DFT results

Crystal & Space group & System & Theory & Mean atomic volume [Å^3/atom] & measured \\
\hline
BaPd$_{5}$Pb$_{3}$ & Cmcm & - & DFT (r2SCAN) & 23.0 & - \\
Li$_{2}$FeS$_{2}$ & C2/m & - & DFT (r2SCAN) & 15.4 & - \\
KLaS$_{2}$ & R$\bar{3}$m & - & HSEsol & 28.3 & volume = 28.79 Å³/atom (300 K, diffraction) \\
NiBeP & Pnma & - & DFT (PBE) & 11.6 & - \\
K$_{2}$LiYP$_{2}$ & Ibam & - & HSEsol & 27.2 & - \\
Ni$_{2}$Mn$_{3}$F$_{10}$ & C2/m & - & r2SCAN+U & 12.1 & - \\
BaTiO$_{3}$ & P4$_{1}$ & spin polarization neglected & DFT (r2SCAN) & 13.0 & BaTiO3 (R3m): volume = 12.84 Å³/atom (diffraction) \\
ordered Ba$_{0.5}$Ca$_{0.5}$Mn$_{2}$As$_{2}$ & P4/mmm & - & DFT (r2SCAN) & 21.9 & - \\
KThF$_{4}$ & Pm & - & DFT (r2SCAN) & 15.6 & - \\
PrCoGe & P4/nmm & - & DFT (r2SCAN) & 20.5 & volume = 19.67 Å³/atom (diffraction) \\
ZrVP & Pnma & - & DFT (r2SCAN) & 15.3 & volume = 15.39 Å³/atom (diffraction) \\
ScPtAs & Pnma & spin polarization neglected & DFT (PBE) & 17.4 & - \\
MnTiSe2 & P-3m1 & - & DFT (r2SCAN) & 19.4 & - \\
LiMnTe$_{2}$ & P$\bar{3}$m1 & - & DFT (r2SCAN) & 24.0 & - \\
TiTaC$_{2}$ & R$\bar{3}$m & - & DFT (r2SCAN) & 10.6 & - \\
AgLuS$_{2}$ & I4$_{1}$md & - & DFT (PBE) & 21.4 & - \\